First-principles data

crystal & space group & system & method & volume [Å^3/atom] & measured \\
\hline
Sn2PbSi (tin lead silicide) & R3m, no. 160 & +2% uniaxial strain along [0001] & DFT-PBEsol & 32.7 & - \\
cubic CsGeBr3 & - & - & PET-OMat-S (machine-learned potential) & 35.4 & - \\
Mg3As2 (magnesium arsenide) & Pn-3m, no. 224 & +0.8% biaxial strain in the (001) plane & DFT-PBEsol & 23.6 & unstrained Mg3As2 (Pn-3m): volume = 22.70 Å³/atom (diffraction) \\
C8 Nb1 Si7 & P3m1, no. 156 & - & GFN1-xTB (tight binding) & 11.6 & - \\
Sr2BiNbO6 (strontium bismuth niobium oxide) & P4/mmm, no. 123 & - & SevenNet-0 (machine-learned potential) & 15.6 & - \\
CdZnTe2 (cadmium zinc telluride) & P3m1, no. 156 & +1% biaxial strain in the (0001) plane & bond-order (force field) & 31.1 & - \\
W2Ta intermetallic & I4/mmm, no. 139 & - & DFT-PBEsol & 16.2 & - \\
Ga4Al2P5As & Cm & -2% biaxial strain in the (001) plane & RPBE & 21.5 & - \\
Sr3Sn2O7 (strontium tin oxide) & I4/mmm, no. 139 & - & DFT-PBEsol & 14.2 & Sr3Sn2O7 (Cmcm): volume = 14.12 Å³/atom (diffraction) \\
hcp Li & P63/mmc & - & optB88-vdW & 20.1 & volume = 21.34 Å³/atom (78 K, diffraction) \\
Ga1 Ge2 Sb1 Te5 & P3m1, no. 156 & P3m1 order with 20% unlike pairs & rev-vdW-DF2 & 28.4 & - \\
Cd6 Se5 Te1 & Cm, no. 8 & -0.8% biaxial strain in the (100) plane & bond-order (force field) & 28.3 & - \\
CdZn3Se4 (cadmium zinc selenide) & Pm, no. 6 & - & DFT-PBEsol & 23.8 & - \\
ZrSe2 (zirconium selenide) & I41/amd, no. 141 & - & PBE+D3(BJ) & 25.3 & - \\
MnCoO2 (manganese cobalt oxide) & I41/amd, no. 141 & - & DFT-PBE & 10.0 & - \\
Ag1 In1 S1 Se1 & I212121, no. 24 & - & MACE-MPA-0 (machine-learned potential) & 27.2 & - \\